Calculations on cubic CoTi (Pm-3m, #221) (at the lattice parameters of CoAl) with PBE (remark: doubtful) yield a magnetic moment of 0.25 μB per atom.

With HSE06, we obtain for trigonal Ge2V2Te5 (P-3m1, #164) a magnetic moment of 0.45 μB per atom.

With LDA (VWN), we obtain for rhombohedral CoGe (R-3m, #166) a magnetic moment of 0.00 μB per atom.

With PBE, we obtain for TaVSe5 (I4mm) a magnetic moment of 0.13 μB per atom.

With PBE+U, we obtain for orthorhombic CsVMoO6 (Imma, #74) a magnetic moment of 0.00 μB per atom.

Calculations on cubic Co4N (Pm-3m, #221) (ferromagnetically ordered) with r2SCAN yield a magnetic moment of 1.33 μB per atom.

With PBE, we obtain for L10 NiFe (P4/mmm) (at 10 GPa) a magnetic moment of 1.53 μB per atom. Measurements on Fe0.5Ni0.5 (alloy, Fm-3m) at ambient pressure find a saturation moment per atom of 1.65 μB (magnetisation).

With PBEsol, we obtain for tetragonal Ba2RuNbO6 (P4/mmm, #123) (+1.5% (110) biaxial strain) a magnetic moment of 0.11 μB per atom.

With PBEsol, we obtain for MnFe2Pd2Ni7 (P4mm) a magnetic moment of 1.18 μB per atom.

Calculations on TiVO4 (I-4m2) (-0.5% uniaxial strain along [001]) with PBE yield a magnetic moment of 0.17 μB per atom.

With PBE, we obtain for trigonal VNBr (P-3m1, #164) (at the lattice parameters of TaNBr) a magnetic moment of 0.19 μB per atom.

With PBEsol, we obtain for Zr2Ti2CrN5 (Immm) (+1.5% uniaxial strain along [100]) a magnetic moment of 0.27 μB per atom.

Calculations on B20 MnSi (P213) with PW91 yield a magnetic moment of 0.47 μB per atom. In the lab, MnSi (P213) shows a saturation moment per atom of 0.2 μB (magnetization measurement).

Calculations on trigonal La3Ga5VO14 (P321, #150) with r2SCAN yield a magnetic moment of 0.04 μB per atom.

With PBE, we obtain for orthorhombic PtPdCo2 (Pmmm, #47) a magnetic moment of 1.13 μB per atom.

With AM05, we obtain for tetragonal MnFeAl2Sn2 (P-4m2, #115) (-1.2% (001) biaxial strain) a magnetic moment of 0.37 μB per atom.

With PBE, we obtain for VB2C2 (Pbam) a magnetic moment of 0.00 μB per atom.

With PBE, we obtain for a 2D sheet of CrPO4 a magnetic moment of 0.50 μB per atom.

With RPBE, we obtain for rhombohedral Fe2Co4PbSi (R-3m, #166) a magnetic moment of 1.21 μB per atom.

With HSE06, we obtain for tetragonal RbNaCuBr4 (I-4m2, #119) a magnetic moment of 0.14 μB per atom.

Calculations on MnFePt2 (Pmmm) with PW91 yield a magnetic moment of 0.00 μB per atom.

With HSE06, we obtain for monoclinic Na4FeO3 (Cc, #9) a magnetic moment of 0.50 μB per atom.

Calculations on cubic MnS (Fm-3m, #225) with r2SCAN (remark: not the ground state) yield a magnetic moment of 2.49 μB per atom.

Calculations on orthorhombic Ni4Pd (Immm, #71) with PBE yield a magnetic moment of 0.59 μB per atom.

With r2SCAN, we obtain for orthorhombic Ca3Cr2O7 (Cmc2_1, #36) a magnetic moment of 0.00 μB per atom.

Calculations on monoclinic MnPSe3 (C2/m, #12) (at the lattice parameters of MnPS3) with rev-vdW-DF2 yield a magnetic moment of 0.81 μB per atom.

Calculations on tetragonal ErCoAuB2 (I-4m2, #119) with PBE yield a magnetic moment of 0.50 μB per atom.

Calculations on tetragonal W2CrO9 (P4/mmm, #123) (at the lattice parameters of W2MoO9) with PBEsol yield a magnetic moment of 0.02 μB per atom.

Calculations on orthorhombic RuRhCo2 (Cmmm, #65) (under biaxial strain of +1.6% in the (001) plane, other dimensions fixed) with PBEsol yield a magnetic moment of 0.53 μB per atom.

With PBE+U, we obtain for triclinic RbCr8O16 (P-1, #2) a magnetic moment of 0.68 μB per atom.

Calculations on orthorhombic AgVOSe (Pmm2, #25) with LDA yield a magnetic moment of 0.42 μB per atom.

With PBE, we obtain for TaFeSb (F-43m) (on the lattice of VFeSb) a magnetic moment of 0.00 μB per atom.